Simulation summary

formula & symmetry & system & measured & method & remark & result \\
\hline
orthorhombic NiIr$_5$Ge$_3$Si$_3$ & Imm2 & - & - & DFT-PBEsol & - & crystal density 12.67 g/cc; average nearest-neighbor distance 2.376 Å; lattice parameter a 3.870 Å; lattice parameter b 15.02 Å; c lattice constant 5.961 Å; mean first-shell distance at the Ir site 2.826 Å \\
orthorhombic Al$_2$Ga$_2$Sr & Imm2 & - & - & PET-MAD-S 1.6 (machine-learned potential) & - & formation enthalpy -0.39 eV per atom \\
tetragonal TlCr$_2$ & I4/mmm & uniaxially strained by +1.5% along [001], zero transverse strain & - & DFT-r2SCAN & without LO-TO splitting & highest-frequency Γ mode without LO–TO splitting 336 cm⁻¹ \\
LaYAl2O6 & P-3m1 & - & - & DFT-PBE & - & conduction-band effective mass 0.40 m_e \\
Rb2PtCl4 & P4/mmm & on the lattice of Cs2PtCl4 & - & DFT-PBEsol & without LO-TO splitting & highest-frequency Γ mode without LO–TO splitting 329 cm⁻¹ \\
MgGeSb2 & Pna21 & +1% biaxial strain in the (001) plane & - & DFT-PBEsol & - & calculated E$_{gap}$ 0.35 eV \\
trigonal ordered In$_{0.5}$Ga$_{0.5}$P & P3m1 & [11$\bar{2}$0], [1$\bar{1}$00] shear strain component = +4.5% & - & DFT-PBEsol & - & average nearest-neighbor distance 2.399 Å; smallest first-neighbour distance of phosphorus 2.356 Å; longest P bond length in the first coordination shell 2.544 Å \\
C54 TiSi$_2$ & - & under 1.5 GPa pressure & TiSi2 (Fddd) at ambient pressure: volume = 14.14 Å³/atom (diffraction) & DFT-PBE & - & cell volume per atom 14.0 A^3/atom \\
cubic ordered Hf$_{0.25}$Zr$_{0.75}$S$_2$ & P$\bar{4}$3m & - & - & DFT-r2SCAN & doubtful & hole effective mass m$_h$* harmonically averaged over directions 0.901 m_e \\
orthorhombic ordered PdGe$_{0.5}$Si$_{0.5}$ & Pmn2$_1$ & - & - & DFT-PBEsol & - & cell volume per atom 15.2 A^3/atom \\
monoclinic CrMoSb$_4$ & P2/m & -1% equibiaxial strain in (001) & - & DFT-PBEsol & - & lattice parameter a 6.013 Å; lattice parameter b 3.188 Å; c lattice constant 6.949 Å; crystal density 7.917 g/cc; average nearest-neighbor distance 2.674 Å; smallest first-neighbour distance of chromium 2.663 Å \\
monoclinic Al$_2$GaN$_2$P & P2$_1$ & uniaxially strained by +3% along [100], zero transverse strain & - & HSE06@PBE & - & calculated direct gap E$_g$,dir 3.368 eV \\
Si2GeO6 & C2 & +2.4% biaxial strain in the (001) plane & - & rigid-ion Morse (force field) & - & cell volume per atom 14.4 A^3/atom \\
Ga6PAs3Sb2 & P3m1 & on the lattice of In6PAs3Sb2 & - & DFT-PBE & - & density of electronic states g(E) within roughly 0.4 eV on either side of the Fermi level 0.478 states/eV per atom \\
WCo7 & Pmm2 & - & - & DFT (LDA) & - & density of electronic states g(E) within roughly 0.2 eV on either side of the Fermi level 1.101 states/eV per atom; degree of spin polarisation around E$_F$ -26.28 %; largest single-site spin moment (m$_{max}$) 1.621 Bohr magnetons \\
trigonal ordered InP$_{0.25}$As$_{0.75}$ & P3m1 & - & - & SevenNet-0 (machine-learned potential) & - & K$_0$ 44 GPa \\